Computed values

Experiment gives Rh2VSn (I4/mmm) a = 4.062, c = 7.291 Å (tetragonally distorted Heusler). We ran RPBE on Rh₂VSn (I4/mmm) and found that its lattice constant a is 4.120 Å and its c is 7.420 Å.
When MgF2 (P42/mnm) is measured, a = 4.64, c = 3.06 Å (rutile). When rutile magnesium difluoride is calculated with r²SCAN+D3, the lattice constant a is 4.606 Å and the c is 3.038 Å.
As measured, ScF3 (Pm-3m) has a = 4.01 Å (cubic, A-site-vacant perovskite). When ScF3 (Pm-3m) is calculated with RPBE, the lattice constant a is 4.106 Å.
In experiments on SrH2 (Pnma), a = 6.382, b = 3.874, c = 7.322 Å (powder X-ray diffraction, on the paper's own axes). When cotunnite-type strontium dihydride is calculated with RPBE, the lattice constant a is 6.472 Å, the lattice parameter b is 3.917 Å and the c is 7.396 Å.
When YMnO3 (P63cm) is measured, a = 6.138, c = 11.405 Å (hexagonal, 300 K, powder X-ray diffraction). When yttrium manganate (P6₃cm) is calculated with revPBE+D3, the lattice constant a is 6.106 Å and the c is 11.502 Å.
In experiments on Cs2TeBr6 (Fm-3m), a = 10.888 Å. We ran HSE06+D3 on vacancy-ordered double perovskite cesium hexabromotellurate(IV) (Fm3̄m) and found that its lattice constant a is 10.792 Å.
As measured, MoSi2 (I4/mmm) has a = 3.2, c = 7.8 Å (tetragonal). When alpha-MoSi2 (I4/mmm) is calculated with rVV10, the lattice constant a is 3.233 Å and the c is 7.913 Å.
Experiment gives NaBrO3 (P213) a = 6.71 Å (gamma-irradiated to 14.84 Mrad, X-ray symmetric focusing camera). When sodium bromate (P2₁3) is calculated with BLYP, the lattice constant a is 6.903 Å.
Experiment gives Cu (Fm-3m) a = 3.61 Å (cubic). We ran B3LYP on fcc copper and found that its lattice constant a is 3.689 Å.
Experimentally, Ge (Fd-3m) has a = 5.657 Å (fcc lattice). When diamond-cubic Ge (Fd-3m) is calculated with PBE, the lattice constant a is 5.761 Å.
In the lab, Ti3GeC2 (P63/mmc) shows a = 3.087 Å (powder, X-ray diffraction). We ran revPBE on Ti₃GeC₂ MAX phase and found that its lattice constant a is 3.111 Å and its c is 17.997 Å.
When ScSI (Pmmn) is calculated with r²SCAN+D4, the lattice constant a is 3.907 Å, the lattice parameter b is 5.068 Å and the c is 9.078 Å.